Calculated properties

Co5Ge (P2/m) / v2-sregTM / net magnetic moment μ 1.3 Bohr magnetons per atom
HfGe (Fm-3m) / r2SCAN-L / volume 20 A^3/atom
CdAg2VS4 (I-4) / PET-OMat-S (machine-learned potential) / formation enthalpy -0.5 eV/atom
W2AuPd3 (Pmm2) / LDA / density of electronic states g(E) within roughly 0.2 eV on either side of the Fermi level 0.533 states/eV per atom
Hf2TaNbC4 (P2/m) / PET-OMat-S (machine-learned potential) / arithmetic mean of the Voigt and Reuss shear moduli 183.6 GPa / polycrystalline Young's modulus (Hill) 446.8 GPa / νH 0.217 / longitudinal wave velocity of the polycrystalline aggregate 6.538 km/s / transverse sound velocity vt of the polycrystalline aggregate 3.931 km/s / elastic-constant Debye temperature TD 567.6 K
Cd3In2O6 (R3m) / r2SCAN+D3(BJ)-ATM / direction-averaged hole mass mh (harmonic mean) 0.638 m₀
InB4PAs4 (I-4) / PET-OMAD-S (machine-learned potential) / K0 116 GPa
Ni7Ge (Fm-3m) / r2SCAN+rVV10 / density of electronic states g(E) within roughly 0.2 eV on either side of the Fermi level 0.893 states/eV per atom / spin polarization around the Fermi energy -61.84 % / largest local magnetic moment (spin contribution) 0.850 μ_B
Cs3Rb3ZnHg2Te3 (Imm2) / PBEsol / maximum zone-centre phonon frequency ω_max of the modelled cell 81.34 1/cm / energy of mixing ΔE_mix (reference states: CsRbHgTe and CsRbZnTe, both in space group F-43m) 0.038 meV atom⁻¹
RuIr2Cu (P4/mmm) / rev-vdW-DF2 / volume 14 A^3/atom
RbYLuF7 (Amm2), on the lattice of CsYLuF7 / r2SCAN / avg. NN distance rNN 2.282 Å / average Rb-site bond length (10 nearest neighbors) 3.121 Å
InGa5P6 (P-4m2), in the unit cell of InGa5As6 / HSE06 / calculated band gap Eg 1.5 eV
MgAl2O4 spinel (Fd-3m) / PBEsol (remark: without LO-TO splitting) / ω_max(Γ) 742 1/cm; vs experimental value: highest zone-centre phonon 782 cm⁻¹ (cubic spinel, single crystal, Raman spectroscopy)
GaPSe4 (P-42c), at 1 GPa / HSE06+D3 / volume 27 A^3/atom
L21 FeCo2Ge / r2SCAN / density of electronic states g(E) within roughly 0.2 eV on either side of the Fermi level 0.153 states/eV per atom / average electron speed at the Fermi level 9.894 10⁵ m/s / spin polarization around the Fermi energy 96.71 % / largest local magnetic moment (spin contribution) 3.143 μ_B
YNiHgGe2 (I-4m2), (001) in-plane biaxial strain of +2.25%, no out-of-plane cell relaxation / PBEsol (remark: without LO-TO splitting) / ω_max(Γ) 259 1/cm
Ga2AlN3 (I-4m2), -2.25% (110) biaxial strain / r2SCAN / a 3.158 Å / c-axis length 13.05 Å / density 5.325 g/cc / avg. NN distance rNN 1.907 Å / shortest Al nearest-neighbour distance 1.881 Å / longest center-to-vertex distance in the Al coordination polyhedron 1.881 Å
Ti2Pt2GeC (R3m) / rSCAN / volume 16 A^3/atom
ZnPdCu2 (P4/mmm) / r2SCAN (remark: doubtful: the cell and its end members may not have kept one structure) / energy of mixing ΔE_mix (reference states: PdCu and ZnCu, both in space group Pm-3m) -157.4 meV atom⁻¹
Ga3As2Sb (P3m1) / r2SCAN (remark: without LO-TO splitting) / ω_max(Γ) 259 1/cm
TlMgAlI2Br4 (C2) / PET-OMAD-S+D3(BJ) (machine-learned potential) (remark: without LO-TO splitting) / ω_max(Γ) 318 1/cm
SrNbNO2 (I4cm) / HSE06 / volume 13 A^3/atom
Mg3VO4 (Cmmm) / MS2 (remark: not the ground state) / largest local magnetic moment (spin contribution) 2.606 μ_B
SrMoSe4 (I4_1/a) / LDA+U / minimum optical phonon frequency ω_min at the Γ point (imaginary modes negative) -26.03 1/cm